HSE gives Au8(AsO4)7(PO4) (C2) a magnetic moment of 0.00 μB/atom.

r²SCAN+rVV10 predicts that Tl3GdBr6 (C2) (remark: the magnetic order is undecided) has a magnetic moment of 0.70 μB/atom.

r²SCAN+rVV10 gives tetragonal Ag2GaAlSe4 (I-4, No. 82) a magnetic moment of 0.00 μB/atom.

Experimentally, MnFe4SiB2 (alloy, tetragonal Cr5B3 type, I4/mcm) has a saturation moment per atom of 1.065 μB (5 K, SQUID magnetometry). r²SCAN predicts that tetragonal MnFe4SiB2 (I4/mcm, No. 140) has a magnetic moment of 1.38 μB/atom.